DFT results

DFT-r2SCAN predicts that FeCoP (Pnma) has a G of 107 GPa and a Young's modulus of elasticity of 270 GPa.
r2SCAN+rVV10 gives HgZn4BeTe6 (Cm) a computed smallest direct band-gap energy Eg,dir of 1.57 eV.
DFT-PBEsol gives TiTaAl2 (I4/mmm) a formation energy per atom of -0.33 eV atom⁻¹.
In the lab, TaIrSn (F-43m) shows a smallest direct gap of 2.4 eV (powder, diffuse reflectance). DFT-HSE06 gives TaIrSn (P4_2/mmc) a computed smallest direct band-gap energy Eg,dir of 1.22 eV.
DFT-r2SCAN gives the (01-12) facet of Na3AgMo2O8 (R-3m) a γ_surf of 0.51 J m-2.
DFT-r2SCAN gives Pa2AlC (P63/mmc) an atomic volume of 19.7 A^3/atom.
r2SCAN+rVV10 predicts that NiTiF8 (Pnma) has a G of 22 GPa and a Young's modulus of elasticity of 57 GPa.
r2SCAN+rVV10 gives RbPt2IrSe6 (C2/m) a G of 16 GPa and a Young's modulus of elasticity of 42 GPa.